{"formula": "B₂NP", "sg": "P6̄m2", "case": "at 1.5 GPa", "xc": "GFN1-xTB (tight binding)", "remark": "doubtful: it relaxed to a cell whose proportions differ from the given one's by over 8%", "directionally averaged hole effective mass (harmonic mean) [m_0]": 0.206}
{"formula": "InGaS₂", "sg": "P6₃mc", "xc": "PBE+D3(BJ)", "directionally averaged hole effective mass (harmonic mean) [m_0]": 0.312}
{"formula": "GaAl₂N₃", "sg": "P3m1", "case": "+4.5% shear strain between [11-20] and [1-100]", "xc": "PBEsol", "calculated lowest direct bandgap [eV]": 2.767, "observed": "GaAl2N3 (alloy, P63mc): band gap = 4.87 eV (film, optical transmittance and reflectance)"}
{"formula": "Fe₂CoPd", "sg": "P6̄m2", "xc": "SevenNet-0 (machine-learned potential)", "G_Hill [GPa]": 34.49, "Young's modulus (Voigt–Reuss–Hill average) [GPa]": 97.35, "elastic constant C11 [GPa]": 203.6, "elastic constant C12 [GPa]": 171.8, "elastic constant C13 [GPa]": 132.1, "elastic constant C33 [GPa]": 409.6}
{"formula": "Cs2MgMnF6", "sg": "R3m", "xc": "PBE+U", "highest spin moment of any atom [Bohr magnetons]": 4.680}
{"formula": "HfZrMo₄", "sg": "F4̄3m", "case": "at 5 GPa", "xc": "PBEsol", "remark": "without LO-TO splitting", "highest-frequency Γ mode without LO–TO splitting [cm-1]": 354}
{"formula": "CSi₁₁", "sg": "C2", "xc": "PET-OMat-S (machine-learned potential)", "formation energy per atom [eV atom⁻¹]": 0.1}
{"formula": "TiPBr", "sg": "P6̄m2", "case": "+0.75% biaxial strain in the (0001) plane", "xc": "r²SCAN+rVV10", "E_strain [meV per atom]": 1.058, "average of the two in-plane principal stresses (tension taken as positive) [GPa]": 1.147}
{"formula": "Tl₂ZnSiS₄", "sg": "C2/m", "xc": "MACE-MPA-0 (machine-learned potential)", "formation energy per atom [eV atom⁻¹]": -0.4}
{"formula": "Li4NbCu3O8", "sg": "C2/m", "xc": "PBEsol", "net spin moment [μB per atom]": 0.2}
{"formula": "MnPC", "sg": "Pmm2", "case": "on the lattice of RePC", "xc": "PBEsol", "density of states within about 0.2 eV of the Fermi energy [states/eV per atom]": 0.415, "spin polarization P close to the Fermi level [%]": -44.30, "highest spin moment of any atom [Bohr magnetons]": 3.444}
{"formula": "β-HgS", "sg": "F4̄3m", "xc": "MACE-MPA-0 (machine-learned potential)", "average volume per atom [Å3/atom]": 27, "observed": "volume = 25.05 Å³/atom (diffraction)"}
{"formula": "HfNbC₂", "sg": "P4/mmm", "xc": "PBE", "density of states within about 0.2 eV of the Fermi energy [states/eV per atom]": 0.304, "mean Fermi speed [10⁵ m/s]": 6.992}
{"formula": "Al₂InGaO₆", "sg": "P3̄m1", "xc": "mBJ", "directionally averaged hole effective mass (harmonic mean) [m_0]": 1.703}
{"formula": "CuCo₃PtNi₃", "sg": "P4̄m2", "xc": "PBEsol", "average volume per atom [Å3/atom]": 11}
{"formula": "TaIrSi₂", "sg": "Pmn2₁", "case": "-3% biaxial strain in the (001) plane", "xc": "PET-OMat-S (machine-learned potential)", "E_strain [meV per atom]": 28.71, "average of the two in-plane principal stresses (tension taken as positive) [GPa]": -10.66}
{"formula": "HfZr₂SnO₈", "sg": "P4̄m2", "xc": "MACE-MPA-0 (machine-learned potential)", "average volume per atom [Å3/atom]": 12}
{"formula": "gamma-NaFeO₂", "case": "started as P212121", "xc": "PBEsol", "remark": "not the ground state", "formation energy per atom [eV atom⁻¹]": -1.4, "observed": "Na2Fe2O4 (phase not stated): formation enthalpy = -1330.5 kJ/mol (298 K)"}
{"formula": "Cd₃Mg₃SSe₅", "sg": "P3m1", "xc": "PET-OMAD-S (machine-learned potential)", "elastic constant C44 [GPa]": 12.03, "Poisson's ratio ν_H in the Hill approximation": 0.376, "polycrystalline longitudinal sound velocity [km s⁻¹]": 3.938, "transverse sound velocity v_t of the polycrystalline aggregate [km s⁻¹]": 1.755, "Debye temperature Θ_D from the average sound velocity [K]": 197.6}
{"formula": "GaAlBN₃", "sg": "Cmcm", "xc": "r²SCAN+rVV10", "directionally averaged hole effective mass (harmonic mean) [m_0]": 0.924}
{"formula": "IrCoCu₂Al₄", "sg": "Cmm2", "case": "+2.25% uniaxial strain along [010]", "xc": "r2SCAN", "calculated energy gap [eV]": 0.0}
{"formula": "TaP", "sg": "P-6m2", "xc": "PET-OMAD-S (machine-learned potential)", "elastic constant C44 [GPa]": 190.8, "Poisson's ratio ν_H in the Hill approximation": 0.262, "polycrystalline longitudinal sound velocity [km s⁻¹]": 5.527, "transverse sound velocity v_t of the polycrystalline aggregate [km s⁻¹]": 3.139, "Debye temperature Θ_D from the average sound velocity [K]": 417.1}
{"formula": "alpha-LiSiNO", "case": "-3.6% uniaxial strain along [010]", "xc": "vdW-DF-C09", "average volume per atom [Å3/atom]": 10}
{"formula": "ferroelectric orthorhombic ZrO₂", "case": "+2.4% uniaxial strain along [001]", "xc": "PBEsol", "average volume per atom [Å3/atom]": 11, "observed": "unstrained ZrO2 (Pca21): volume = 11.28 Å³/atom (diffraction)"}
{"formula": "Ba₂HfZrO₆", "sg": "P4/mmm", "case": "on the lattice of Sr2HfZrO6", "xc": "HSE03", "calculated energy gap [eV]": 4.7}
{"formula": "Mg₃P₂", "sg": "Pn3̄m", "xc": "HSE06", "calculated energy gap [eV]": 1.7, "observed": "Mg3P2 (Ia-3): band gap = 1.6 eV (approximate value)"}
{"formula": "W", "sg": "Im-3m", "case": "-3% biaxial strain in the (001) plane", "xc": "WC", "density of states within about 0.2 eV of the Fermi energy [states/eV per atom]": 0.486, "mean Fermi speed [10⁵ m/s]": 8.305}
{"formula": "Ag₂CuO₃", "sg": "C2/c", "xc": "PBEsol", "average volume per atom [Å3/atom]": 13}
{"formula": "Mg3Hg", "sg": "Pm-3m", "xc": "PBE", "density of states within about 0.2 eV of the Fermi energy [states/eV per atom]": 0.394, "mean Fermi speed [10⁵ m/s]": 11.06}
{"formula": "CaLa₂HfZn₄", "sg": "R3̄m", "case": "+2% uniaxial strain along [0001]", "xc": "LDA", "calculated energy gap [eV]": 0.0}
{"formula": "HfVS₄", "case": "two-dimensional structure", "xc": "PBEsol", "vacuum work function [eV]": 5.8}
{"formula": "Mo₂S₃Te", "sg": "Imm2", "xc": "LDA", "calculated lowest direct bandgap [eV]": 0.728}